DFT results

| Crystal | Space group | System | Method | Remark | Result | experiment |
|---|---|---|---|---|---|---|
| NbW5Mo | Fmm2 | - | PBEsol | without LO-TO splitting | top zone-centre optical mode 242 1/cm | - |
| LiNbO3 | P4mm | - | PET-OMAD-S (machine-learned potential) | - | average volume per atom 12.5 Å³ per atom | LiNbO3 (R3c): volume 10.63 Å³/atom (293 K, diffraction) |
| Ga4Li3PdBa2 | P-4m2 | - | HSE12s | - | average volume per atom 23.7 Å³ per atom | - |
| Ir3Ru | Pm-3m | - | LDA | - | density of states within about 0.2 eV of the Fermi energy 0.941 states/eV per atom; average band velocity magnitude at EF 6.683 10⁵ m/s | - |
| InSbSe3 | Cc | - | PBEsol | - | electron effective mass m* 0.53 mₑ | - |
| MgBaPH | P4/nmm | - | SevenNet-0 (machine-learned potential) | without LO-TO splitting | top zone-centre optical mode 735 1/cm | - |
| Ta2Ni5Pd5 | Pmmm | - | MS2 | doubtful: it includes the strain energy of another functional's geometry | heat of formation -0.23 eV per atom | - |
| TiV4C5 | R-3m | -1% biaxial strain in the (0001) plane | PET-OMAD-S (machine-learned potential) | - | average volume per atom 8.8 Å³ per atom | - |
| AuNi2Hf2 | P4/mbm | -2% biaxial strain in the (100) plane | PET-OMat-S (machine-learned potential) | - | average volume per atom 15.8 Å³ per atom | - |
| MoW5Ta6 | Immm | - | optB86b-vdW | - | density of states within about 0.4 eV of the Fermi energy 0.756 states/eV per atom | - |
| Sr2PtLi | R3m | - | optB86b-vdW | doubtful: it includes the strain energy of another functional's geometry | heat of formation -0.49 eV per atom | - |
| HgMnF2 | C2/m | +1% biaxial strain in the (001) plane | PBEsol+DMFT | - | computed band-gap energy 1.17 eV | - |